## B3 aluminum arsenide
PBE+D3 results
remark: without LO-TO splitting
top optical phonon: 353 cm⁻¹
experiment: highest zone-centre phonon = 363 cm⁻¹ (zinc blende, Raman)

## MoN (molybdenum mononitride) (P63/mmc, #194), biaxially strained by -1% in the (0001) plane
LDA results
remark: without LO-TO splitting
top optical phonon: 642 cm⁻¹

## Al5GaN6 (P31m, #157)
r2SCAN results
remark: without LO-TO splitting
top optical phonon: 737 cm⁻¹

## GaAlAsSb (P3m1, #156)
PBEsol results
remark: without LO-TO splitting
top optical phonon: 324 cm⁻¹

## ZnAl7 (P4/mmm, #123)
PBEsol results
remark: without LO-TO splitting
top optical phonon: 323 cm⁻¹

## NiInSn (Amm2, #38)
PET-OMat-S (machine-learned potential) results
remark: without LO-TO splitting
top optical phonon: 157 cm⁻¹

## BiInSe3, freestanding sheet, ε_biax = -0.8% in plane
CHGNet 0.3.0 (machine-learned potential) results
remark: without LO-TO splitting
top optical phonon: 150 cm⁻¹

## WS2 (tungsten disulphide), freestanding sheet, ε_biax = +3% in plane
Stillinger-Weber (force field) results
remark: without LO-TO splitting
top optical phonon: 487 cm⁻¹

## PtLiSi (F-43m, #216), biaxially strained by +3% in the (001) plane
AM05 results
remark: without LO-TO splitting
top optical phonon: 455 cm⁻¹

## Au3CuSn2 (Immm, #71)
PET-OMAD-S (machine-learned potential) results
remark: without LO-TO splitting
top optical phonon: 154 cm⁻¹

## Li2TiTeO6 (Pmm2)
CHGNet 0.3.0 (machine-learned potential) results
remark: without LO-TO splitting
top optical phonon: 756 cm⁻¹

## Hf2SnSiO8 (Cmm2)
MACE-MPA-0 (machine-learned potential) results
remark: without LO-TO splitting
top optical phonon: 791 cm⁻¹

## NbWCo6 (P-6m2, #187)
PBEsol results
remark: without LO-TO splitting
top optical phonon: 312 cm⁻¹

## Hg2ZnS2Se (P3m1), -3% uniaxial strain along [1-100], other dimensions held
Stillinger-Weber (force field) results
remark: without LO-TO splitting
top optical phonon: 435 cm⁻¹

## β-manganese(II) selenide
MACE-MPA-0 (machine-learned potential) results
remark: not the ground state; without LO-TO splitting
top optical phonon: 178 cm⁻¹

## Pt2Al3 (P-3m1, #164), in the Pt2Ga3 lattice
CHGNet 0.3.0 (machine-learned potential) results
remark: without LO-TO splitting
top optical phonon: 242 cm⁻¹

## Cu2O (copper(I) oxide) (Pn-3m, #224), biaxially strained by +2.4% in the (110) plane
PBE results
remark: without LO-TO splitting
top optical phonon: 608 cm⁻¹
experiment: unstrained Cu2O (cuprite, Pn-3m): highest zone-centre phonon = 605 cm⁻¹ (single crystal, infrared reflectance with Kramers-Kronig transformation)

## LaBiS3 (P3m1, #156), in the LaYS3 lattice
PBE results
remark: without LO-TO splitting
top optical phonon: 256 cm⁻¹

## Al3PAs2 (P3m1, #156)
LDA results
remark: without LO-TO splitting
top optical phonon: 435 cm⁻¹

## FePd3 (P4/mmm, #123)
PET-OMat-S (machine-learned potential) results
remark: not the ground state; without LO-TO splitting
top optical phonon: 245 cm⁻¹

## ZrN (P63/mmc), -1.6% biaxial strain in the (0001) plane
r2SCAN results
remark: without LO-TO splitting
top optical phonon: 624 cm⁻¹

## CdIn2Se4 (cadmium indium selenide) (Fd-3m, #227), in the CdIn2S4 lattice
PBE results
remark: without LO-TO splitting
top optical phonon: 263 cm⁻¹

## CuBiTe2 (P-4m2, #115)
SevenNet-0 (machine-learned potential) results
remark: without LO-TO splitting
top optical phonon: 154 cm⁻¹

## Al4PN3 (P-43m)
optB86b-vdW results
remark: without LO-TO splitting
top optical phonon: 583 cm⁻¹